First-principles data

crystal, space group, case, theory, remark, result, measured
Zr₂Sn, #139, -, GGA-PBEsol, -, orientation-averaged ρλ product 18.90 10⁻¹⁶ Ω m²; basal-plane ρλ 25.48 10⁻¹⁶ Ω m²; ρ_0 × λ (∥ c) 12.46 10⁻¹⁶ Ω m²; Hill-averaged Poisson ratio 0.315, -
CaRuO₄F, #12, -, HSE, doubtful, calculated band-gap energy 1.3 eV, -
gold(I) sulfide (Au₂S), #224, "ε_[111] = +0.8%, uniaxial", CHGNet 0.3.0 (machine-learned potential), -, average volume per atom 26 A^3/atom, unstrained Au2S (Pn-3m): volume = 21.09 Å³/atom (diffraction)
RbLiGa₂S₄, #82, "biaxial ε_∥ = +3%, (100) plane", r²SCAN, without LO-TO splitting, highest Γ-point phonon frequency 365 1/cm, -
Heusler VNi2Sn, Fm-3m, -, HSE, -, lowest zone-center optical phonon frequency (negative if imaginary) -70.37 1/cm, -
Ni5Au, P4/mmm, -, GGA-PBEsol, -, average volume per atom 12 A^3/atom, -
Mg₂ZnTe₃, #164, -, WC, doubtful: it includes the strain energy of another functional's geometry, formation enthalpy -0.6 eV/atom, -
β-PbO2, P42/mnm, -1.2% biaxial strain in the (100) plane, HSE12s, -, calculated minimum direct band gap 1.208 eV; total energy per atom referenced to zero strain 2.473 meV/atom; average in-plane stress (σ_xx + σ_yy)/2 (tensile > 0) -2.459 GPa, -
BaMg₂Sb₂O₈, #148, -, DD-RSH-CAM+SOC, -, calculated minimum direct band gap 5.890 eV, -
Hf₂Pt₂ZnHg, #12, "biaxial ε_∥ = -0.8%, (001) plane", optB86b-vdW, -, mean density of states in a window of roughly ±0.2 eV centred on E_F 0.390 states/eV per atom, -
Nb₂W, #139, -, r2SCAN+rVV10, -, mean density of states in a window of roughly ±0.2 eV centred on E_F 0.948 states/eV per atom; average electron speed at the Fermi level 5.450 10⁵ m/s, -
PbGeSi₄, #8, -, HSE, -, calculated minimum direct band gap 0.781 eV, -
Zr₃RhCu₂Al₃, #189, -, MACE-MPA-0 (machine-learned potential), -, formation enthalpy -0.6 eV/atom, -
Li₃Tl, #225, "biaxial ε_∥ = -0.5%, (111) plane", r²SCAN, without LO-TO splitting, highest Γ-point phonon frequency 353 1/cm, -
3R-silver gallium oxide, -, -, AM05, -, average volume per atom 12 A^3/atom, "AgGaO2 (Pna21): volume = 13.59 Å³/atom (293 K, diffraction)"
InGaAl₂Sb₃As, #8, -, PET-OMAD-S (machine-learned potential), -, aggregate compressional wave velocity V_P 4.165 km s⁻¹; transverse sound velocity v_t of the polycrystalline aggregate 2.297 km s⁻¹; elastic Debye temperature θ_D 249.1 K, -
Na₃YO₃, #221, in the unit cell of Na₃LaO₃, HSE, -, calculated band-gap energy 2.9 eV, -
Mg₃ZnO₄, #156, "biaxial ε_∥ = -0.75%, (0001) plane", mBEEF, -, average volume per atom 12 A^3/atom, -
Sn₂BiSbTe₅, #160, -, r2SCAN+rVV10, -, average volume per atom 34 A^3/atom, -
CuHg2BS4, I-4, +1.5% uniaxial strain along [100], r²SCAN, -, cell length c 10.12 Å; crystallographic density D_x 6.500 g/cc; average nearest-neighbor distance 2.148 Å; smallest first-neighbour distance of sulfur 1.943 Å; largest S–ligand distance in the first coordination shell 1.946 Å; mean strain normal to the load axis -0.596 %, -
SnGe8Si3, P3m1, -, HSEsol, -, average volume per atom 23 A^3/atom, -
K3Na2AgTe3, Amm2, -, r²SCAN, doubtful: the cell and its end members may not have kept one structure, "energy of mixing ΔE_mix (reference states: KNaTe and KAgTe, both in space group P6̄2m) 4.106 meV/atom", -
AgInGa4Te3SSe4, Cm, -, HSE, -, average volume per atom 28 A^3/atom, -
WMoIrPt, #47, -, GGA-PBEsol, -, formation enthalpy -0.3 eV/atom, -
SnZn₄Se₅, #44, -, HSE, -, average volume per atom 26 A^3/atom, -
SiSn, P63mc, -2% biaxial strain in the (0001) plane, HSE, -, lowest zone-center optical phonon frequency (negative if imaginary) 30.65 1/cm, -
C₄N₆, #64, pressure: 4 GPa, r2SCAN+D3(BJ), -, cell parameter a 5.844 Å; lattice parameter b 8.332 Å; cell length c 9.245 Å; crystallographic density D_x 1.949 g/cc; average nearest-neighbor distance 1.247 Å; smallest first-neighbour distance of carbon 1.148 Å, "C4N6 (Cmce): a = 6.675, b = 9.034, c = 9.428 Å (150 K, diffraction, on the paper's own axes)"
Lu₅C, #166, in the unit cell of Sc₅C, GGA-PBEsol, without LO-TO splitting, highest Γ-point phonon frequency 477 1/cm, -
In₄BP₂Sb₃, #160, -, PET-OMAD-S (machine-learned potential), -, shear modulus (VRH average) 21.51 GPa; Hill-averaged Young's modulus 57.01 GPa; C11 80.41 GPa; C12 38.96 GPa; C13 34.95 GPa; C33 115.7 GPa, -
GeSi₅, #156, "biaxial ε_∥ = -2.25%, (0001) plane", HSE, -, calculated band-gap energy 0.9 eV, -
Ra₂LaAsO₆, #225, -, r²SCAN, -, shear modulus (VRH average) 68.34 GPa; Hill-averaged Young's modulus 175.7 GPa; Hill-averaged Poisson ratio 0.285; aggregate compressional wave velocity V_P 5.251 km s⁻¹; transverse sound velocity v_t of the polycrystalline aggregate 2.879 km s⁻¹, -
Ba₂CdF₆, #164, -, r²SCAN, -, electron effective mass m* 0.56 m0, -